| compound | space group | system | theory | remark | result | experiment |
|---|---|---|---|---|---|---|
| MnCdTe$_{2}$ | Cm, monoclinic | -1.5% biaxial strain in the (001) plane | PBEsol0 | doubtful: the step to a band edge, which was taken from another method's bands, may not hold here | calculated band gap E$_{g}$ 2.83 eV | unstrained MnCdTe2 (alloy, F-43m): band gap 2.1 eV (293 K, optical absorption edge) |
| YZrNO2 | Pmma | - | DFT-r2SCAN | - | atomic volume 13.9 Å^3/atom | - |
| gaspéite (NiCO$_{3}$) | - | -1% uniaxial strain along [11-20] | LDA+U | - | magnetization M 0.00 Bohr magnetons per atom | - |
| NiAs-type BaO | P63/mmc | +0.5% biaxial strain in the (0001) plane | PBE+SOC | - | E$_{strained}$ − E$_{unstrained}$ 0.534 meV atom⁻¹; average of the two in-plane principal stresses (tension taken as positive) 0.806 GPa | - |
| Ni$_{2}$MnMo | P4/mmm, tetragonal | - | WC | not the ground state | calculated band gap E$_{g}$ 0.00 eV | - |
| tetragonal ordered Rb₀.₅Na₀.₅PbCl₃ | No. 123 | at 6 gigapascals | BLYP | - | harmonic mean of the directional hole effective masses 0.540 m_e | - |
| Ge$_{5}$Sn$_{3}$ | P3m1, trigonal | -2% biaxial strain in the (11-20) plane | GFN1-xTB (tight binding) | - | E$_{strained}$ − E$_{unstrained}$ 6.614 meV atom⁻¹; average of the two in-plane principal stresses (tension taken as positive) -1.873 GPa | - |
| Ta$_{2}$Ca$_{2}$O$_{7}$ | Fd$\bar{3}$m, cubic | - | MACE-MPA-0+D3(BJ) (machine-learned potential) | - | enthalpy of formation -3.26 eV per atom | - |